Computed values

## Pb3Zn3S2Se4 (P4mm)
PET-OMat-S (machine-learned potential) results
volume: 25 Å^3/atom

## trigonal ordered Ga$_{0.5}$Al$_{0.5}$As$_{0.5}$Sb$_{0.5}$ (P3m1)
rSCAN results
volume: 26 Å^3/atom

## monoclinic Fe$_2$Rb$_2$Ge$_2$O$_7$ (Cm)
PBE+U results
volume: 14 Å^3/atom

## rhombohedral In$_6$GaP$_7$ (R3m), biaxial ε$_∥$ = -0.8%, (0001) plane
GFN1-xTB (tight binding) results
volume: 26 Å^3/atom

## tetragonal Nb$_2$LaKO$_6$ (P4/mmm)
r2SCAN results
volume: 13 Å^3/atom

## orthorhombic ordered Hf$_{0.75}$Zr$_{0.25}$O$_2$ (Amm2), under uniaxial strain of -0.8% in the [100] direction
optB88-vdW results
volume: 11 Å^3/atom

## trigonal CuPt (P3m1), biaxial ε$_∥$ = +2.25%, (0001) plane
r2SCAN results
volume: 14 Å^3/atom

## orthorhombic ordered Ba$_{0.5}$Ca$_{0.5}$TiO$_3$ (Amm2)
SevenNet-0 (machine-learned potential) results
volume: 13 Å^3/atom

## hexagonal ordered W$_{0.25}$Mo$_{0.75}$Te$_2$ (P-6m2), under uniaxial strain of -1% in the [11-20] direction
LDA results
volume: 24 Å^3/atom

## Mo2Se3Te (P3m1)
PBE+D3(BJ) results
volume: 21 Å^3/atom

## tetragonal CaSrPBr (P4/mmm)
PET-MAD-S 1.6 (machine-learned potential) results
volume: 29 Å^3/atom

## tetragonal NbTiBa$_2$O$_6$ (P4/mmm)
optB88-vdW results
volume: 14 Å^3/atom

## trigonal ordered CdPbS$_{1.5}$Se$_{0.5}$ (P3m1)
PBEsol results
volume: 30 Å^3/atom

## fluorite-type Sn$_2$Pt (Fm-3m), biaxial ε$_∥$ = -1.6%, (001) plane
PBE results
volume: 24 Å^3/atom
experiment: unstrained Sn2Pt (Fm-3m): volume = 22.19 Å³/atom (diffraction)

## CaAl2HfO6 (R32), at 5 GPa
r2SCAN results
volume: 10 Å^3/atom

## K5RbS6 (#38)
PET-OMAD-S (machine-learned potential) results
volume: 30 Å^3/atom

## trigonal Ge$_2$BiGaS$_5$ (P3m1), external pressure of 3 GPa
LDA results
volume: 19 Å^3/atom

## AgScSe2 (I41/amd)
PBE results
volume: 23 Å^3/atom

## B2 MnNi, external pressure of 16 GPa
MEAM (force field) results
volume: 11 Å^3/atom
experiment: MnNi (Pm-3m) at ambient pressure: volume = 13.23 Å³/atom (diffraction)

## rhombohedral ordered Ge$_{0.125}$Si$_{0.875}$ (R3), biaxial ε$_∥$ = +0.8%, (0001) plane
GFN1-xTB (tight binding) results
volume: 21 Å^3/atom

## cubic diamond (C), under uniaxial strain of -2% in the [001] direction
MACE-MPA-0 (machine-learned potential) results
volume: 6 Å^3/atom
experiment: unstrained C (Fd-3m): volume = 5.67 Å³/atom (313 K, diffraction)

## Ga3AlN4 (Cm), -1% biaxial strain in the (010) plane
GFN1-xTB (tight binding) results
volume: 13 Å^3/atom

## otavite (CdCO$_3$), biaxial ε$_∥$ = -1.5%, (10-10) plane
r2SCAN results
volume: 11 Å^3/atom
experiment: unstrained CdCO3 (R-3c): volume = 11.39 Å³/atom (diffraction)

## cristobalite-type GeO$_2$ (P4$_1$2$_1$2)
r2SCAN results
volume: 15 Å^3/atom
experiment: GeO2 (P42/mnm): volume = 9.22 Å³/atom (diffraction)

## hexagonal Ru$_2$Sc (P6$_3$/mmc), biaxial ε$_∥$ = +2.25%, (10-10) plane
PET-OMat-S (machine-learned potential) results
volume: 17 Å^3/atom

## wurtzite BeTe (P63mc)
PET-OMAD-S (machine-learned potential) results
volume: 22 Å^3/atom

## rhombohedral HfLi$_8$O$_6$ (R-3)
PET-OMAD-S (machine-learned potential) results
volume: 9 Å^3/atom

## ice VIII (H2O) (I41/amd), +1% biaxial strain in the (001) plane
PBE+D3(BJ) results
volume: 6 Å^3/atom
experiment: unstrained H2O (I41/amd): volume = 6.20 Å³/atom (diffraction)

## rhombohedral AlRuBi$_2$O$_6$ (R-3)
r2SCAN results
volume: 12 Å^3/atom

## hexagonal SbAgSn$_2$Bi$_2$ (P-6m2)
PET-OMat-S (machine-learned potential) results
volume: 28 Å^3/atom

## BeBrCl (Pbam)
r2SCAN+rVV10 results
volume: 24 Å^3/atom

## tetragonal ordered InP$_{0.5}$As$_{0.25}$Sb$_{0.25}$ (P-4m2), external pressure of 8 GPa
PBE results
volume: 26 Å^3/atom